{"formula": "AlB5P6", "sg": "Cm", "case": "+1.6% uniaxial strain along [100]", "xc": "HSE06@PBE", "theoretical VBM–CBM gap [eV]": 1.77}
{"formula": "Sn2ScTaO6", "sg": "Fm-3m", "case": "at 5 GPa", "xc": "LAK", "m_e* [mₑ]": 0.28}
{"formula": "Ni15Al4Ge", "sg": "P4/mmm", "case": "+0.75% shear strain between [110] and [001]", "xc": "GGA-PBEsol", "net magnetic moment μ [Bohr magnetons per atom]": 0.14}
{"formula": "Ti3MoN2", "sg": "Imm2", "case": "+1.5% uniaxial strain along [010]", "xc": "LDA", "theoretical VBM–CBM gap [eV]": 0.00}
{"formula": "GeSi3C3Sn", "sg": "Cm", "xc": "GGA-PBEsol", "cell length a [angstrom]": 12.53, "b [angstrom]": 3.398, "cell length c [angstrom]": 5.878, "density ρ [g/cm3]": 4.608, "⟨d_NN⟩ [angstrom]": 2.004, "β (conventional cell) [°]": 116.1}
{"formula": "wurtzite AlN", "sg": "P63mc", "case": "+1.5% shear strain between [0001] and [1-100]", "xc": "GGA-PBEsol", "remark": "without LO-TO splitting", "highest optical phonon frequency at Γ [cm-1]": 715, "lab value": "AlN (F-43m): highest zone-centre phonon = 646 cm⁻¹ (film, infrared spectroscopic ellipsometry)"}
{"formula": "Cd5S3Te2", "sg": "R3m", "xc": "PBEsol+D3", "remark": "doubtful: it includes the strain energy of another functional's geometry", "ΔE_f [eV atom⁻¹]": -0.47}
{"formula": "HfZr2V2N5", "sg": "R-3m", "xc": "vdW-DF-cx", "average DOS within approximately ±0.2 eV of the Fermi level [states/eV per atom]": 0.511}
{"formula": "Ta2RuCu", "sg": "P4mm", "xc": "GGA-PBEsol", "density ρ [g/cm3]": 14.47, "⟨d_NN⟩ [angstrom]": 2.643, "cell length a [angstrom]": 3.194, "cell length c [angstrom]": 5.919, "mean bond length between the Ta site and its 14 nearest neighbours [angstrom]": 2.912}
{"formula": "Mg4Zn4S5Se3", "sg": "R3m", "xc": "mBJ", "theoretical VBM–CBM gap [eV]": 3.35}
{"formula": "Co4AlSiO8", "sg": "F-43m", "case": "-1.2% uniaxial strain along [111]", "xc": "GGA-PBE", "net magnetic moment μ [Bohr magnetons per atom]": 0.93}
{"formula": "ScAlN2", "sg": "P3m1", "xc": "r²SCAN", "softest optical mode frequency at q = 0 (negative if unstable) [cm-1]": 212.6, "one-third of the trace of the high-frequency dielectric tensor": 5.393, "directionally averaged long-wavelength refractive index": 2.322, "linear birefringence (e-ray index minus o-ray index)": -0.014}
{"formula": "GeSb2Te4", "case": "sheet, +2% uniaxial strain along a shortest lattice vector", "xc": "GGA-PBE", "remark": "doubtful", "electron affinity [eV]": 4.39}
{"formula": "LaAl2Ge2", "sg": "P-3m1", "case": "+0.75% biaxial strain in the (0001) plane", "xc": "GGA-PBEsol", "V/N [A^3/atom]": 22.2, "lab value": "unstrained LaAl2Ge2 (P-3m1): volume = 22.43 Å³/atom (diffraction)"}
{"formula": "Fe6CoNi", "sg": "P4/mmm", "xc": "PET-OMat-S (machine-learned potential)", "softest optical mode frequency at q = 0 (negative if unstable) [cm-1]": 148.1}
{"formula": "InAlPAs", "sg": "Pmm2", "case": "-3% biaxial strain in the (001) plane", "xc": "HSE06@PBE", "theoretical lowest direct band-gap energy E_dir [eV]": 1.873}
{"formula": "AgYO2", "sg": "R-3m", "xc": "MACE-MPA-0 (machine-learned potential)", "V/N [A^3/atom]": 14.9}
{"formula": "hexagonal InGaO3", "case": "+1.5% uniaxial strain along [0001]", "xc": "PBE0@PBE", "theoretical VBM–CBM gap [eV]": 3.83, "lab value": "unstrained InGaO3 (β-Ga2O3 type, C2/m): band gap = 3.3 eV (approximate)"}
{"formula": "Ba2FeTaO6", "sg": "P4/mmm", "case": "+4.5% shear strain between [001] and [110]", "xc": "HSE", "maximum atom-resolved spin moment [μB]": 4.233}
{"formula": "LiAg3V4O12", "sg": "Cm", "xc": "r²SCAN", "net magnetic moment μ [Bohr magnetons per atom]": 0.00}
{"formula": "TiO2-II", "sg": "Pbcn", "xc": "GGA-PBEsol", "remark": "doubtful", "m_e* [mₑ]": 1.95, "lab value": "TiO2 (anatase, I41/amd): electron mass = 1 m_e (smallest effective mass, slightly oxygen-deficient)"}
{"formula": "w-BN", "case": "+0.8% biaxial strain in the (11-20) plane", "xc": "GGA-PBEsol", "directional harmonic mean hole mass ⟨1/m_h*⟩⁻¹ [mₑ]": 0.688, "strain energy [meV atom⁻¹]": 2.255, "direction-averaged in-plane stress σ_ip (positive for tension) [GPa]": 8.067}
{"formula": "Li2Pb", "sg": "Fm-3m", "xc": "revPBE+D3(BJ)", "remark": "doubtful", "average DOS within approximately ±0.2 eV of the Fermi level [states/eV per atom]": 0.597}
{"formula": "MoWSSe3", "sg": "P3m1", "case": "+3% uniaxial strain along [0001]", "xc": "rev-vdW-DF2", "remark": "doubtful", "m_e* [mₑ]": 0.61}
{"formula": "Al2PAs", "sg": "P3m1", "case": "-2.4% uniaxial strain along [0001]", "xc": "GFN1-xTB (tight binding)", "strain energy [meV atom⁻¹]": 4.799, "σ (uniaxial, tension positive) [GPa]": -2.991}
{"formula": "Nb2S2SeTe", "sg": "P3m1", "case": "P3m1 order with 31% unlike pairs", "xc": "PBE+D3(BJ)", "energy difference ΔE with respect to the P3m1 arrangement having 23% dissimilar-atom pairs [meV atom⁻¹]": -12.14}
{"formula": "SrTiO3", "sg": "Amm2", "case": "+1.6% uniaxial strain along [100]", "xc": "HSE", "remark": "doubtful: the cell may not be fully relaxed", "theoretical VBM–CBM gap [eV]": 3.33, "lab value": "unstrained SrTiO3 (cubic perovskite, Pm-3m): band gap = 3.2 eV"}
{"formula": "TiN", "case": "-2% uniaxial strain along [001]", "xc": "SevenNet-l3i5 (machine-learned potential)", "strain energy [meV atom⁻¹]": 5.325, "σ (uniaxial, tension positive) [GPa]": -9.266}
{"formula": "BaIn4Si3", "sg": "P4/mmm", "case": "+2.4% uniaxial strain along [100]", "xc": "GGA-PBE", "V/N [A^3/atom]": 26.5}
{"formula": "Nb3AsP2", "sg": "Cm", "case": "Cm order with 42% unlike pairs", "xc": "GGA-PBE", "average DOS within approximately ±0.4 eV of the Fermi level [states/eV per atom]": 0.305}
{"formula": "Li2HfWO6", "sg": "R3", "xc": "GGA-PBE", "V/N [A^3/atom]": 10.9}
{"formula": "NbWS2Se2", "sg": "P-6m2", "case": "at 2 GPa", "xc": "PBE+D3(BJ)", "V/N [A^3/atom]": 18.6}